Na2Ga2GeS6 (space group Fdd2); HSE; calculated band gap 3.85 eV [experimental value: band gap = 3.1 eV]
Mo3Y2O12 (space group C2/c); r2SCAN+U; calculated band gap 3.61 eV [experimental value: Mo3Y2O12 (phase not stated): optical gap = 4.1 eV (undoped, sol-gel sample, absorbs water, optical absorption)]
Ca4Al6O13 (space group I-43m); DD-r2SCANH; calculated band gap 7.65 eV
In3AlN4 (space group Pmn21); r²SCAN; calculated band gap 0.97 eV
Ge2SiO6 (space group Ibam); DD-RSH-CAM with spin-orbit coupling; calculated band gap 9.03 eV
Cu2SnSeS2 (space group Cc); HSE; calculated band gap 0.74 eV
NaTlO (space group C2/m); HSE; calculated band gap 1.30 eV
Cu9Ni4Sc11 (space group P4/mmm); r2SCAN+rVV10; calculated band gap 0.00 eV
BiInSr (space group Pnma); HSE06 with spin-orbit coupling; calculated band gap 0.00 eV
CdInPSe (space group R3m), start: r²SCAN; GW (G₀W₀@r2SCAN); calculated band gap 1.48 eV
Ga4SnSb2Te (space group I-42m); HSE; calculated band gap 0.67 eV
Zn4AuAg4 (space group I4/mmm); r²SCAN; calculated band gap 0.00 eV
BiGdSe3 (space group R3m); HSE; calculated band gap 1.59 eV
ordered Ba0.5Ca0.5O (space group Pnma); HSE; calculated band gap 4.27 eV
Sc3BO6 (space group Cmc21); r²SCAN; calculated band gap 4.32 eV
Cr3Nb3N (space group Fd-3m); HSE; calculated band gap 0.00 eV
Mg2BaF6 (space group P4/mmm); HSE; calculated band gap 9.39 eV
Y2Ge2O7 (space group P21/c); HSE; calculated band gap 5.74 eV
Sn2La2O7 (space group P21/m); HSE; calculated band gap 4.06 eV [experimental value: Sn2La2O7 (pyrochlore, Fd-3m): band gap = 4.5 eV]
GaMgAgTe3 (space group Cc); HSE; calculated band gap 1.63 eV
dreyerite (VBiO4); HSE; calculated band gap 3.68 eV
LiGe2N3 (space group Cmc21); G0W0 with spin-orbit coupling; calculated band gap 4.78 eV [experimental value: band gap = 3.9 eV (powder, diffuse reflectance)]
ordered Cd0.5Zn0.5Se (space group P-4m2); HSE; calculated band gap 1.77 eV [experimental value: Cd0.5Zn0.5Se (alloy, F-43m): band gap = 2.1 eV (experimental value quoted from Adachi's 2009 compilation)]
Ir8MgCe3 (space group R3m); r²SCAN; calculated band gap 0.00 eV